Computed values

crystal	space group	system	method	cell volume per atom [Å^3/atom]	observed
2H delafossite copper(I) gallium oxide	-	-	PBE	11.4	CuGaO2 (R-3m): volume = 11.32 Å³/atom (diffraction)
CuNbO3	R-3	-	PBEsol	11.1	CuNbO3 (C2/m): volume = 13.54 Å³/atom (diffraction)
Tm2Mn3Sn5	Cmc21	-	PBE	21.7	-
H-lanthanum orthoborate	P21/m, #11	-2% uniaxial strain along [001]	PBE	13.0	unstrained LaBO3 (P21/m): volume = 12.86 Å³/atom (diffraction)
SrAl2ZrO6	P4/mmm, #123	-	r2SCAN+rVV10	9.9	-
SrCaCu2Se4	P4/mmm, #123	-2.25% biaxial strain in the (100) plane	MACE-MPA-0 (machine-learned potential)	23.5	-
rock-salt cadmium(II) telluride	Fm-3m, #225	-	PBEsol	27.1	CdTe (F-43m): volume = 34.01 Å³/atom (diffraction)
Pt3Ni3GeSi2	I-4m2	+0.75% biaxial strain in the (001) plane	PET-OMat-S (machine-learned potential)	14.7	-